[r²SCAN] AlB2-type yttrium disilicide (remark: the lattice has imaginary phonons at 295 K in one or more functionals): lattice constant a = 4.068 Å, c-axis lattice parameter = 3.998 Å; vs experiment: a = 3.85, c = 4.14 Å (diffraction)
[GGA-PBEsol] AlScNi2 in Fm-3m: lattice constant a = 5.9815 Å; vs experiment: a = 5.99 Å (MnCu2Al type)
[DFT-LDA] wurtzite ZnO with Na on 25% of the cation sites and Ga on 25% of the cation sites, stress-free, one quasi-random Zn24Na12Ga12O48 cell (remark: not checked against measurements): a = 3.263 Å, c-axis lattice parameter = 5.190 Å
[r²SCAN] wurtzite Zn0.67Mg0.33O with Na on 4.17% of the cation sites and compensating vacancies on 2.08% of the O sites, stress-free, one quasi-random Zn30Mg16Na2O47 cell (remark: not checked against measurements): a = 3.268 Å, c-axis lattice parameter = 5.179 Å